Computed values

| Compound | Symmetry | Case | Functional | Remark | Result | observed |
|---|---|---|---|---|---|---|
| tetragonal InGaB2N4 | #121 | neutral In monovacancy, 32-atom cell | r2SCAN+rVV10 | - | net magnetic moment of the simulation cell (spin only) 3 μ_B; largest local spin magnetic moment μ_spin 0.502 μ_B | - |
| Sc6SeS5 | C2/m | P substituting for S (site 2 of 3), 1 in 20 | r2SCAN+D3(BJ) | - | electronic density of states near the Fermi level (within about 0.4 eV) 0.494 states/eV per atom | - |
| orthorhombic ZnVAlO4 | #74 | - | r2SCAN meta-GGA | - | lattice parameter along the a axis 5.718 Å; cell parameter along the b axis 5.827 Å; length of lattice vector c 8.433 Å | - |
| tetragonal Ca4Ga2N | #141 | - | HSE06 hybrid DFT | - | theoretical energy band gap 0.00 eV | - |
| tetragonal MgCo3Al2 | #123 | - | DFT (PBEsol) | - | bulk modulus B0 153 GPa | - |
| hexagonal RbSnBi | #186 | neutral Rb monovacancy, 24-atom cell | r2SCAN meta-GGA | - | average outward movement of the atoms coordinating the defect site -0.020 Å; maximum atomic displacement in the host lattice 0.057 Å | - |
| GaAl3As4 | I-42m | Zn substituting for Al (site 1 of 2), 1 in 15 | r2SCAN meta-GGA | doubtful | substitution energy E_sub 1.33 eV | - |
| W2SiN | P2 | - | HSE06 hybrid DFT | - | average volume per atom 12.7 Å3/atom | - |
| trigonal Al6N5P | #157 | C substituting for P, 1 in 6 | HSE06 hybrid DFT | - | theoretical maximum bandgap in the neighbourhood of the Fermi energy 3.205 eV; theoretical HOMO-LUMO energy gap ΔEHL 1.087 eV; net magnetic moment of the simulation cell (spin only) 1 μ_B; largest local spin magnetic moment μ_spin 0.361 μ_B | - |
| (001)-oriented orthorhombic YPt4Ge surface | #51 | 6.8 Å film | DFT (PBEsol) | - | work function 3.70 eV | - |
| (100)-oriented orthorhombic ordered ZnS0.2Te0.8 surface | #44 | 6.3 Å film | r2SCAN meta-GGA | - | theoretical direct band gap 2.228 eV | - |
| MnMoP2 | P63/mmc | - | MACE-MPA-0 (machine-learned potential) | - | lowest optical phonon frequency at Γ (imaginary shown as negative) 117.0 cm⁻¹ | - |
| rhombohedral CaCuZnAl | #160 | - | r2SCAN+D4 | - | electronic density of states near the Fermi level (within about 0.4 eV) 0.388 states/eV per atom | - |
| thortveitite-type Sc2Si2O7 | - | Gd substituting for Sc, 1 in 8 | HSE06 hybrid DFT | doubtful: it includes the strain energy of another functional's geometry | substitution energy E_sub 0.18 eV | - |
| Sc6AsS5 | C2/m | (010) surface, 16.5 Å film | DFT (PBEsol) | - | electronic density of states near the Fermi level (within about 0.2 eV) 0.461 states/eV per atom | - |
| orthorhombic La2Au3Ag | #69 | - | HSE03 | - | electronic density of states near the Fermi level (within about 0.4 eV) 0.654 states/eV per atom | - |
| monoclinic FePtCu3 | #8 | - | r2SCAN meta-GGA | - | total magnetic moment per atom 0.62 Bohr magnetons per atom | - |
| Hf2TiSe6 | - | sheet | HSE12s | - | ionisation energy 6.03 eV | - |
| (001)-oriented tetragonal YNbO4 surface | #88 | 5.4 Å film | SCAN+rVV10 | - | theoretical energy band gap 4.79 eV | bulk YNbO4 (C2/c): band gap = 4.4 eV (transmittance) |
| monoclinic NbTi5C6 | #10 | N substituting for C (site 2 of 4), 1 in 24 | HSEsol | - | electronic density of states near the Fermi level (within about 0.4 eV) 0.171 states/eV per atom | - |
| tetragonal V4W3Mn | #123 | neutral W monovacancy (8-fold site), 32-atom cell | r2SCAN+rVV10 | - | electronic density of states near the Fermi level (within about 0.4 eV) 0.748 states/eV per atom | - |
| (001)-oriented perovskite InCrO3 surface | - | 5.2 Å film | HLE17 | not the ground state | largest local spin magnetic moment μ_spin 3.008 μ_B | - |
| Co4B6O13 | I-43m | S substituting for O (4-fold site), 1 in 26 | r2SCAN+rVV10 | not the ground state | net magnetic moment of the simulation cell (spin only) 24 μ_B; largest local spin magnetic moment μ_spin 2.581 μ_B | - |
| monoclinic ordered Zr0.5Ti0.5Se2 | #10 | Sc substituting for Ti, 1 in 4 | TM | - | electronic density of states near the Fermi level (within about 0.4 eV) 0.209 states/eV per atom | - |
| hexagonal SrAgP | #194 | As substituting for P, 1 in 8 | HSE03 | - | theoretical maximum bandgap in the neighbourhood of the Fermi energy 0.664 eV; theoretical HOMO-LUMO energy gap ΔEHL 0.664 eV | - |
| Nb2AlMo | Fm-3m | - | DFT-LDA | - | theoretical energy band gap 0.00 eV | - |
| monoclinic Mg7YZn5 | #8 | neutral Mg monovacancy (next to 6 Mg, 2 Y and 4 Zn), 26-atom cell | r2SCAN meta-GGA | - | average outward movement of the atoms coordinating the defect site -0.049 Å; maximum atomic displacement in the host lattice 0.323 Å | - |
| (110)-oriented tetragonal Ru2Co2CuAl5 surface | #123 | 8.4 Å film | DFT (PBEsol) | - | work function 4.90 eV | - |
| monoclinic Cd2ZnS2Te | #8 | - | DFT (PBEsol) | - | average volume per atom 25.8 Å3/atom | - |
| Co2AlSi2 | P-3m1 | Ru substituting for Co, 1 in 12 | r2SCAN meta-GGA | - | substitution energy E_sub 0.32 eV | - |
| polar orthorhombic ZrO2 | - | Ca substituting for Zr, 1 in 8 | HSE06 hybrid DFT | - | lattice parameter along the a axis 5.205 Å; cell parameter along the b axis 5.183 Å; length of lattice vector c 5.193 Å; average bond length at the dopant site (7 nearest neighbors) 2.374 Å; change in average atomic volume 3.411 % | - |
| AgPbAsS3 | P21/c | (001) surface, 10.9 Å film | WC | doubtful: it includes the strain energy of another functional's geometry | γ_surf 0.29 J/m^2 | - |